DFT results

compound & symmetry & case & theory & theoretical smallest direct gap [eV] & lab value \\
\hline
SrHfO$_3$ (strontium hafnium oxide) & P4mm, #99 & at p = 10 GPa & HSEsol & 5.602 & SrHfO3 (Pnma): band gap 6.1 eV (film, spectroscopic ellipsometry) \\
Ba$_2$HfPbO$_6$ (barium hafnium lead oxide) & P4/mmm, #123 & - & HSEsol & 1.696 & - \\
In$_3$P$_2$As & Cc, #9 & +1% axial strain along [001] at fixed cross-section & PBE0@PBE & 1.516 & - \\
Ge4SSe2Te & Pm & +0.5% uniaxial strain along [010] & HSE06@PBE & 0.883 & - \\
wolframite-type ScTaO$_4$ & P2/c, #13 & - & HSE06 & 5.796 & - \\
AlCl3 & C2/m & +0.5% uniaxial strain along [010] & GW (G0W0@PBE) & 7.935 & - \\
MgCdCu$_4$Si$_2$Se$_8$ & Pm, #6 & +2% biaxial strain parallel to (001) & HSE06 & 1.720 & - \\
HfZrSnSe$_6$ (hafnium zirconium tin selenide) & P3m1, #156 & - & r2SCAN+D3(BJ) & 1.331 & - \\
BN & F-43m & - & PBE0 & 11.23 & BN (hexagonal (layered), P63/mmc): smallest direct gap 6.42 eV (film, 300 K, photocurrent excitation spectroscopy) \\
CuAlI$_3$Br & Cm, #8 & at p = 0.5 GPa & rVV10 & 0.751 & - \\
ordered Mg$_{0.5}$Zn$_{0.5}$Se & R3m, #160 & uniaxial strain ε = +1.5% along [0001] & HSE06@PBE & 2.586 & - \\
LiCuIBr & R3m, #160 & - & PBEsol & 1.088 & - \\
CdTeMoO$_6$ & P$\bar{4}$2$_1$m, #113 & +2% biaxial strain parallel to (001) & HSE06@PBE & 4.795 & unstrained CdTeMoO6 (tetragonal, P-421m): band gap 3.59 eV \\
LaLuSc$_2$O$_6$ (lanthanum lutetium scandium oxide) & Pm, #6 & - & PBE & 3.349 & - \\
Li$_4$TeSeO$_8$ & Amm2, #38 & -3% biaxial strain parallel to (001) & HSE06@PBE & 4.299 & - \\
Pb2TeS & P4/mmm & +1.8% shear strain between [110] and [001] & mBJ & 0.673 & - \\